{"formula": "monoclinic HfZrTi₂O₈", "sg": "C2/m, no. 12", "case": "(100) biaxial strain, ε = +0.5%", "xc": "SevenNet-0+D3(BJ) (machine-learned potential)", "E(ε) − E(0) [meV per atom]": 0.467, "average of the two in-plane principal stresses (tension taken as positive) [GPa]": 1.280}
{"formula": "NaMnO2", "sg": "P-1", "xc": "DFT-r2SCAN", "CBM effective mass [m0]": 1.73}
{"formula": "CdZn5S5Se", "sg": "P3m1", "case": "+2% biaxial strain in the (11-20) plane", "xc": "Stillinger-Weber (force field)", "E(ε) − E(0) [meV per atom]": 6.373, "average of the two in-plane principal stresses (tension taken as positive) [GPa]": 2.315}
{"formula": "monoclinic HfZrO₄", "sg": "Pc, no. 7", "xc": "GW (G₀W₀@PBEsol)", "computed bandgap [eV]": 5.57}
{"formula": "rhombohedral La₄Zr₃O₁₂", "sg": "R3̄, no. 148", "case": "(0001) biaxial strain, ε = +0.5%", "xc": "SCAN", "directional harmonic mean hole mass ⟨1/m_h*⟩⁻¹ [m0]": 1.171}
{"formula": "orthorhombic Co₂SiGe", "sg": "Pmc2₁, no. 26", "case": "-0.8% [100] uniaxial strain", "xc": "DFT-PBE", "volume [Å³ per atom]": 12.4}
{"formula": "Ga₂Te₃", "case": "nanosheet", "xc": "DFT-HSE06", "computed bandgap [eV]": 0.00}
{"formula": "orthorhombic KScSn₂O₆", "sg": "Amm2, no. 38", "case": "at 10 GPa", "xc": "MACE-MPA-0 (machine-learned potential)", "volume [Å³ per atom]": 12.9}
{"formula": "monoclinic Ga₇AlN₈", "sg": "Cm, no. 8", "case": "-1.5% [010] uniaxial strain", "xc": "DFT (LDA)", "directional harmonic mean hole mass ⟨1/m_h*⟩⁻¹ [m0]": 0.454}
{"formula": "rock-salt SnTe", "sg": "Fm3̄m, no. 225", "observed": "melting point = 1079 K (CRC Handbook value)", "xc": "DFT-PBEsol", "melting temperature T_m [K]": 961.3}
{"formula": "monoclinic In₂Al₂S₃Se", "sg": "Pm, no. 6", "case": "(010) biaxial strain, ε = +0.75%", "xc": "DFT-PBEsol", "volume [Å³ per atom]": 22.4}
{"formula": "trigonal Sc₂InN₃", "sg": "P3̄m1, no. 164", "case": "at 3 GPa", "xc": "DFT-PBE", "low-frequency dielectric constant": 45.8}
{"formula": "WMo3Te8", "sg": "Imm2", "case": "-2.4% biaxial strain in the (001) plane", "xc": "rev-vdW-DF2", "unit cell dimension a [Å]": 3.450, "unit-cell parameter b [Å]": 27.46, "c [Å]": 6.176, "crystal density [g/cm3]": 8.470, "mean NN distance [Å]": 2.717, "minimum distance from W to its nearest neighbors [Å]": 2.722}
{"formula": "monoclinic Sn₂SiC", "sg": "Cm, no. 8", "xc": "TPSS", "electronic DOS in a window of about ±0.2 eV centered on the Fermi energy [states/eV per atom]": 0.161}
{"formula": "orthorhombic Ru₂IrCuAl₄", "sg": "Pmmm, no. 47", "case": "(100) biaxial strain, ε = +0.75%", "xc": "SevenNet-l3i5 (machine-learned potential)", "volume [Å³ per atom]": 13.5}
{"formula": "ε-Mn₄N", "observed": "ordered moment = 0.9 μB (for Mn, face-centre Mn site, antiparallel to corner Mn)", "xc": "DFT-PBE", "remark": "doubtful", "electronic DOS in a window of about ±0.2 eV centered on the Fermi energy [states/eV per atom]": 1.002, "spin polarisation of the electronic states near the Fermi level [%]": 57.19, "maximum spin magnetic moment on a single atom [μB]": 3.256}
{"formula": "trigonal GaAl₂H₉", "sg": "P3̄m1, no. 164", "xc": "DFT-PBE", "remark": "doubtful", "electronic DOS in a window of about ±0.4 eV centered on the Fermi energy [states/eV per atom]": 0.042}
{"formula": "WTi2CrN4", "sg": "P-3m1", "case": "on the lattice of WMo2CrN4", "xc": "DFT-PBE", "remark": "doubtful", "electronic DOS in a window of about ±0.2 eV centered on the Fermi energy [states/eV per atom]": 0.523}
{"formula": "rhombohedral PdAu", "sg": "R3̄m, no. 166", "case": "(101̄0) biaxial strain, ε = +3.6%", "xc": "DFT-PBEsol", "unit cell dimension a [Å]": 2.764, "c [Å]": 14.21, "crystal density [g/cm3]": 15.54, "mean NN distance [Å]": 2.764, "minimum distance from Pd to its nearest neighbors [Å]": 2.764, "longest center-to-vertex distance in the Pd coordination polyhedron [Å]": 2.922}
{"formula": "LaOBiS2", "sg": "P4/nmm", "xc": "r²SCAN+D3(BJ)", "ΔH_f [eV per atom]": -2.03}
{"formula": "BaClBr", "sg": "P4/nmm", "xc": "HSE06@PBE", "computed bandgap [eV]": 5.55}
{"formula": "trigonal Sn₃SSe₅", "sg": "P3m1, no. 156", "xc": "r²SCAN+rVV10", "remark": "doubtful: it includes the strain energy of another functional's geometry", "ΔH_f [eV per atom]": -0.45}
{"formula": "trigonal SnGe₂Te₃", "sg": "P3̄m1, no. 164", "xc": "rSCAN", "remark": "doubtful: it includes the strain energy of another functional's geometry", "ΔH_f [eV per atom]": -0.07}
{"formula": "orthorhombic SnGeO₄", "sg": "Cmmm, no. 65", "case": "+1% [001] uniaxial strain", "xc": "DFT-PBE", "volume [Å³ per atom]": 11.2}